Simulation summary

[RPBE] gamma-manganese(IV) oxide in C2/m, compare: elements: RPBE equilibrium volume = 10.18 A^3/atom, formation energy computed using the RPBE functional = -1.540 eV/atom, largest atomic magnetic moment calculated with the RPBE functional = 2.41 μ_B; vs measured: volume = 9.73 Å³/atom (diffraction); MnO2 (pyrolusite, P42/mnm): formation enthalpy = -520.03 kJ/mol, or -1.7966 eV/atom (298 K)
[RPBE] ZrNH in F-43m, compare: mixture: RPBE equilibrium volume = 10.71 A^3/atom, formation energy computed using the RPBE functional = -0.962 eV/atom
[RPBE] antifluorite dilithium oxide, compare: elements: RPBE equilibrium volume = 8.63 A^3/atom, formation energy computed using the RPBE functional = -1.712 eV/atom; vs measured: volume = 8.26 Å³/atom (diffraction), formation enthalpy = -598 kJ/mol (298 K, Kubaschewski thermochemical tables)
[RPBE] TiMoB4 in P6/mmm, compare: mixture: RPBE equilibrium volume = 8.78 A^3/atom, formation energy computed using the RPBE functional = -0.673 eV/atom
[RPBE] B32 LiIn, compare: mixture: RPBE equilibrium volume = 21.43 A^3/atom, formation energy computed using the RPBE functional = -0.246 eV/atom; vs measured: volume = 19.53 Å³/atom (diffraction)
[RPBE] Al1 B2 Ir5 Sc2 in P4/mbm, compare: elements: RPBE equilibrium volume = 13.69 A^3/atom, formation energy computed using the RPBE functional = -0.899 eV/atom
[RPBE] C2 Cl3 O2 Pt2 in Cm, compare: mixture: RPBE equilibrium volume = 33.71 A^3/atom, formation energy computed using the RPBE functional = -0.578 eV/atom
[RPBE] Br1 Ir1 Te1 in P63mc, compare: mixture: RPBE equilibrium volume = 35.47 A^3/atom, formation energy computed using the RPBE functional = -0.227 eV/atom
[RPBE] Hf3 Mn1 N3 in P4/mmm, compare: mixture: RPBE equilibrium volume = 12.14 A^3/atom, formation energy computed using the RPBE functional = -1.280 eV/atom, largest atomic magnetic moment calculated with the RPBE functional = 0.63 μ_B
[RPBE] Cl9 Cs3 Zr2 in R-3c, compare: mixture: RPBE equilibrium volume = 38.76 A^3/atom, formation energy computed using the RPBE functional = -1.912 eV/atom
[RPBE] Cr2(CN2)3 (chromium(III) carbodiimide) in R-3c, compare: mixture: RPBE equilibrium volume = 11.78 A^3/atom, formation energy computed using the RPBE functional = 0.021 eV/atom, largest atomic magnetic moment calculated with the RPBE functional = 2.49 μ_B
[RPBE] Al5 C3 N1 in P63mc, compare: mixture: RPBE equilibrium volume = 11.71 A^3/atom, formation energy computed using the RPBE functional = -0.273 eV/atom; vs measured: volume = 11.22 Å³/atom (diffraction)
[RPBE] LiSrVO4 (lithium strontium vanadate) in P21/c, compare: mixture: RPBE equilibrium volume = 14.69 A^3/atom, formation energy computed using the RPBE functional = -2.565 eV/atom
[RPBE] Al1 F6 Li1 Rb2 in Fm-3m, compare: structure: RPBE equilibrium volume = 15.08 A^3/atom, formation energy computed using the RPBE functional = -3.030 eV/atom
[RPBE] CsBrO4 (caesium perbromate) in I41/amd, compare: mixture: RPBE equilibrium volume = 25.20 A^3/atom, formation energy computed using the RPBE functional = -0.303 eV/atom; vs measured: volume = 20.42 Å³/atom (diffraction)
[RPBE] Br3 Cu2 Rb1 in Cmcm, compare: mixture: RPBE equilibrium volume = 33.89 A^3/atom, formation energy computed using the RPBE functional = -0.779 eV/atom
[RPBE] Be1 C1 N2 in I-4m2, compare: structure: RPBE equilibrium volume = 9.98 A^3/atom, formation energy computed using the RPBE functional = -0.324 eV/atom
[RPBE] CsLi2Ba2MgF9 in P63/mmc, compare: mixture: RPBE equilibrium volume = 15.20 A^3/atom, formation energy computed using the RPBE functional = -3.243 eV/atom
[RPBE] double perovskite Ba2ScNbO6, compare: mixture: RPBE equilibrium volume = 14.61 A^3/atom, formation energy computed using the RPBE functional = -2.928 eV/atom
[RPBE] Lu3Ni2TaO9 in P212121, compare: mixture: RPBE equilibrium volume = 11.88 A^3/atom, formation energy computed using the RPBE functional = -2.419 eV/atom, largest atomic magnetic moment calculated with the RPBE functional = 1.49 μ_B
[RPBE] cubic sodium metaniobate, compare: structure: RPBE equilibrium volume = 12.82 A^3/atom, formation energy computed using the RPBE functional = -2.337 eV/atom; vs measured: volume = 12.24 Å³/atom (diffraction); NaNbO3 (rhombic, Pbcm): formation enthalpy = -1325 kJ/mol, or -2.747 eV/atom (298 K)
[RPBE] Al1 Pt1 Y1 in P-62m, compare: structure: RPBE equilibrium volume = 20.38 A^3/atom, formation energy computed using the RPBE functional = -1.118 eV/atom
[RPBE] Ir2 Mg5 Pt1 in I41/amd, compare: mixture: RPBE equilibrium volume = 16.75 A^3/atom, formation energy computed using the RPBE functional = -0.417 eV/atom
[RPBE] Cs1 Cu1 F3 in Pbcn, compare: structure: RPBE equilibrium volume = 22.87 A^3/atom, formation energy computed using the RPBE functional = -2.001 eV/atom, largest atomic magnetic moment calculated with the RPBE functional = 0.69 μ_B
[RPBE] Hf9 S1 in P-6m2, compare: mixture: RPBE equilibrium volume = 22.26 A^3/atom, formation energy computed using the RPBE functional = -0.261 eV/atom
[RPBE] S6 Sc1 Tb3 in R3, compare: structure (remark: 4f levels left out): RPBE equilibrium volume = 25.43 A^3/atom, formation energy computed using the RPBE functional = -1.955 eV/atom
[RPBE] CsCdAs in P63/mmc, compare: structure: RPBE equilibrium volume = 38.88 A^3/atom, formation energy computed using the RPBE functional = -0.379 eV/atom
[RPBE] osbornite (titanium(III) nitride), compare: elements: RPBE equilibrium volume = 9.76 A^3/atom, formation energy computed using the RPBE functional = -1.522 eV/atom; vs measured: volume = 9.49 Å³/atom (diffraction), formation enthalpy = -338 kJ/mol (cubic, 298 K)
[RPBE] Hg1 Se1 Ta8 in P4mm, compare: mixture: RPBE equilibrium volume = 22.34 A^3/atom, formation energy computed using the RPBE functional = -0.009 eV/atom
[RPBE] CdZrF6 (cadmium hexafluorozirconate) in Fm-3m, compare: mixture: RPBE equilibrium volume = 20.28 A^3/atom, formation energy computed using the RPBE functional = -3.125 eV/atom
[RPBE] rock-salt lanthanum monoantimonide in Fm-3m, compare: elements: RPBE equilibrium volume = 36.13 A^3/atom, formation energy computed using the RPBE functional = -1.285 eV/atom; vs measured: volume = 34.17 Å³/atom (diffraction), formation enthalpy = -70.8 kcal/mol (NaCl type)
[RPBE] Co1 O1 Se1 Sr1 in P63mc, compare: mixture: RPBE equilibrium volume = 21.01 A^3/atom, formation energy computed using the RPBE functional = -1.393 eV/atom, largest atomic magnetic moment calculated with the RPBE functional = 2.03 μ_B